First-principles data

Task: estimate the PET-MAD-S 1.6 (machine-learned potential) result for neutral Ti_i in ordered Hf0.5Ti0.5Si (Pmc2_1) (32-atom cell, from the pure elements).
Answer: formation energy 4.42 eV

Task: estimate the PBE0@PBE result for a (11-20)-oriented ordered Mg0.5Zn0.5O surface (R-3m) (6.1 Å film).
Answer: computed smallest direct gap 3.446 eV
Measurements on Mg0.5Zn0.5O (alloy, P63mc) find a band gap of 4.5 eV (film).